{"formula": "Cu2AuBiSe4", "sg": "I-42m", "xc": "DFT-PBEsol", "elastic constant C33 [GPa]": 85.19, "elastic constant C44 [GPa]": 16.48, "maximum zone-centre phonon frequency ω_max of the modelled cell [cm⁻¹]": 206.4, "ν_VRH": 0.416}
{"formula": "ScNbO4 (scandium niobate)", "sg": "I4_1/a", "xc": "r2SCANh", "computed minimum vertical band gap [eV]": 5.051, "observed": "ScNbO4 (monoclinic wolframite-type, P2/c): band gap = 4.8 eV (powder, UV-vis diffuse reflectance)"}